{"compound": "tetragonal S2Ti", "space_group": "No. 141", "system": "Nb on the Ti site (NbTi), 1 out of 8", "method": "revPBE", "remark": "doubtful: it includes the strain energy of another functional's geometry", "substitutional energy [eV]": 0.9}
{"compound": "rhombohedral Ge3N8Si3", "space_group": "No. 166", "method": "HSE06@PBE", "calculated largest gap near E_F [eV]": 3.756, "calculated occupied-unoccupied gap [eV]": 3.756}
{"compound": "orthorhombic AlAsGaSb", "space_group": "No. 24", "method": "PBEsol+D3", "remark": "doubtful: it includes the strain energy of another functional's geometry", "ΔH_mix relative to GaAlSb2 (P-4m2) and GaAlAs2 (P-4m2) [meV atom⁻¹]": 12.54}
{"compound": "HfTaSi2", "space_group": "R-3m", "system": "(11-20) surface, 7.3 Å film", "method": "PBE", "vacuum work function [eV]": 4.4}
{"compound": "orthorhombic CN2Ta3", "space_group": "No. 38", "method": "PBEsol", "DOS near E_F (about ±0.2 eV) [states/eV per atom]": 0.221}
{"compound": "hexagonal Al3N8V3", "space_group": "No. 174", "system": "neutral Al-on-vanadium antisite (Al_V), 28-atom host supercell, chemical potentials taken from the elemental phases", "method": "BLYP", "remark": "doubtful: it includes the strain energy of another functional's geometry", "energy of formation [eV]": 0.5}
{"compound": "hexagonal graphite (C)", "system": "two-dimensional crystal, layer number N = 1", "method": "MS2", "remark": "doubtful", "vacuum work function [eV]": 4.0, "measured": "C (graphene, P63/mmc): work function = 4.34 eV (monolayer, film)"}
{"compound": "monoclinic GeHg4Se8Sn", "space_group": "No. 5", "system": "neutral Hg-on-Se antisite (HgSe) (site 2 of 4), 28-atom host supercell, chemical potentials taken from the elemental phases", "method": "PET-OMat-S (machine-learned potential)", "energy of formation [eV]": 1.1}